Simulation summary

crystal; symmetry; system; functional; remark; result; experiment
Cd1 In3 Mg2 Sc6; C2/m, no. 12; -; HISS; -; computed band gap 0.00 eV; -
Al2 Au1 Cu1 S4; I-4, no. 82; -; PBEsol+U; doubtful: the cell and its end members may not have kept one structure; energy of mixing from CuAlS2 and AuAlS2 in the I-42d structure -1.135 meV/atom; -
Fe2Al3Ga; C2; +1% biaxial strain in the (001) plane; HSE06 hybrid DFT; -; volume 12.6 Å³ per atom; -
Pd1 Sb3 Ti2; P-4m2, no. 115; cell parameters taken from Hf2PdSb3; r2SCAN meta-GGA; -; "mean distance to the nearest neighbour 2.892 Å; mean distance from the Ti site to its 9 nearest neighbours 2.982 Å"; -
O1 Pb1; P42/mnm, no. 136; -; SevenNet-0 (machine-learned potential); -; volume 19.8 Å³ per atom; O1 Pb1 (P4/nmm): volume = 19.64 Å³/atom (diffraction)
ordered ZnSe0.25S0.5Te0.25; Cm, no. 8; -; N12; -; "hole mass (harmonic mean over directions) 0.318 m_e; energy of mixing from Zn4S3Te and Zn4Se3Te in the Cm structure 8.951 meV/atom"; -
Ca1 Ga3 Li1 Ru1; R3m, no. 160; (0001) biaxial strain, ε = -0.75%; r²SCAN+SOC; -; volume 17.3 Å³ per atom; -
As1 B5 P3 Sb1; R3m, no. 160; +5.4% shear deformation between [1-100] and [0001]; PBE0; -; "energy relative to the unstrained cell 14.93 meV/atom; shear stress 6.672 GPa"; -
SiSbSe3; R-3; -; rVV10; -; volume 27.2 Å³ per atom; -
Co3 Mo1 Ru3 Ti1; P4mm, no. 99; -; rVV10; -; volume 13.2 Å³ per atom; -
SrSnSeO6; P312; on the lattice of SrSnTeO6; PBE0-1/3; -; lowest optical phonon at the zone centre (negative if imaginary) 107.4 cm⁻¹; -
ordered Ga0.6Al0.4N; I-4m2, no. 119; -; AM05; -; computed smallest direct gap 2.434 eV; Ga0.6Al0.4N (alloy, wurtzite, P63mc): band gap = 4.22 eV (film, 295 K, optical transmission)
Ca4 Fe1 Mn1 N4; Cm, no. 8; -; r2SCAN meta-GGA; not the ground state; largest spin moment on one atom 2.389 μB; -
PtS; P42/mmc; +0.75% shear strain between [001] and [100]; LAK; -; computed smallest direct gap 0.799 eV; unstrained PtS (P42/mmc): optical gap = 0.8 eV (298 K)
ordered HfTa1.5Nb0.5C3; P-3m1, no. 164; -; SevenNet-l3i5 (machine-learned potential); -; bulk modulus 291 GPa; -
N6 Nb5 Ta1; P-6, no. 174; -; r2SCAN meta-GGA; -; volume 11.4 Å³ per atom; -